U-Co-Ni-In compound UCo2Ni2In in P-4m2, no. 115 by r²SCAN => formation energy -0.06 eV/atom
In4GaP3As2 in Imm2 by revTPSS (remark: doubtful: it includes the strain energy of another functional's geometry) => formation energy -0.18 eV/atom
Au-Zn compound AuZn5 in Cmmm, no. 65 by MACE-MPA-0 (machine-learned potential) => formation energy -0.09 eV/atom
wurtzite InN by HSE06 => formation energy 0.07 eV/atom; vs expt.: formation enthalpy -4.8 kcal/mol (298 K)
La4OPTe2 in P2/m, no. 10 by MACE-MPA-0 (machine-learned potential) => formation energy -1.87 eV/atom
magnesium cadmium mercury selenide Mg2CdHgSe4 in I-42m, no. 121 by PET-OMAD-S (machine-learned potential) => formation energy -0.79 eV/atom
Sc-Fe-Co compound Sc2FeCo3 in R-3m, no. 166 by r²SCAN (remark: doubtful) => formation energy -0.31 eV/atom
Mo-Pt compound Mo3Pt2 in P63/mmc, no. 194 by HSE06 (remark: doubtful: it includes the strain energy of another functional's geometry) => formation energy 0.61 eV/atom
barium iron silicide BaFe2Si in P63/mmc, no. 194 by HSE06 (remark: doubtful: the cell isn't fully relaxed) => formation energy 0.01 eV/atom
yttrium tantalum oxide YTaO4 in P21, no. 4 by PBEsol => formation energy -3.31 eV/atom; vs expt.: YTaO4 (M' monoclinic, P2/c): formation enthalpy -2067 kJ/mol (powder, 298 K, oxide melt solution calorimetry with literature oxide enthalpies)
Zr2ScRh3 in Immm by vdW-DF (remark: doubtful: it includes the strain energy of another functional's geometry) => formation energy -0.89 eV/atom
NpAl3 in Pm-3m by optPBE-vdW => formation energy -0.21 eV/atom
As2Ga4NP in R3m, no. 160 by AM05 (remark: doubtful: it includes the strain energy of another functional's geometry) => formation energy -0.21 eV/atom
AgAlO8SSe in C2/m, no. 12, C2/m configuration, 100% heteroatomic pairs by MACE-MPA-0+D3(BJ) (machine-learned potential) => formation energy -1.51 eV/atom
barium lead titanium oxide BaPbTi2O6 in Amm2, no. 38 by LDA (remark: doubtful: it includes the strain energy of another functional's geometry) => formation energy -3.04 eV/atom
Ru-Co compound Ru3Co5 in Pmm2, no. 25 by MACE-MPA-0 (machine-learned potential) => formation energy 0.12 eV/atom